Simulation summary

WC gives ScPt2Zn3 (P6/mmm) (remark: doubtful: it includes the strain energy of another functional's geometry) an enthalpy of formation of -0.66 eV/atom. DFT (PBEsol) gives LaSbO4 (C2/c, No. 15) an electron effective mass of 0.45 m_0. When unstrained CaFeOS (polar hexagonal layered, CaZnOS type, P63mc) is measured, the band gap is 1.43 eV (powder, diffuse reflectance UV-visible spectroscopy). hybrid DFT (HSE06) predicts that CaFeOS (P21) (+1.2% biaxial strain in the (100) plane) has a calculated bandgap of 2.96 eV. DFT (PBEsol) gives Co2RbP2 (I4/mmm, No. 139) a volume of 18.0 Å^3/atom. DFT (r2SCAN) gives AlBN2 (R3m, No. 160) (external pressure of 3 GPa) (remark: without LO-TO splitting) an ω_max(Γ) of 1035 1/cm. r²SCAN+D3(BJ) predicts that GaInSb2Se2Te4 (Pm, No. 6) has an enthalpy of formation of -0.28 eV/atom. hybrid DFT (HSE06) gives ordered BaS0.5Se0.5 (R-3m, No. 166) a calculated bandgap of 2.96 eV. PBEsol+SOC predicts that VSe2 (R3m, No. 160) has a net magnetization of 0.28 μ_B/atom. DFT (r2SCAN) gives MnPbF6 (R-3m, No. 166) (remark: without LO-TO splitting) an ω_max(Γ) of 620 1/cm. r²SCAN+D3(BJ) gives CuLiNaPS4 (I-4, No. 82) (under biaxial strain of -1.6% in the (001) plane) a lowest zone-center optical phonon frequency (negative if imaginary) of 70.22 1/cm, a mean clamped-ion dielectric constant of 5.120, a polarization-averaged long-wavelength refractive index of 2.263 and a linear birefringence (e-ray index minus o-ray index) of 0.029. DFT (PBEsol) predicts that Sc6As2PS3 (C2/m, No. 12) (remark: without LO-TO splitting) has an ω_max(Γ) of 341 1/cm. DFT (PBEsol) predicts that Lu3MgO (Pm-3m, No. 221) has a mass density of 9.317 g/cc, a mean nearest-neighbour distance of 2.519 Å, a unit-cell parameter a of 4.653 Å and an avg. NN distance at the Lu site (2 neighbors) of 2.326 Å.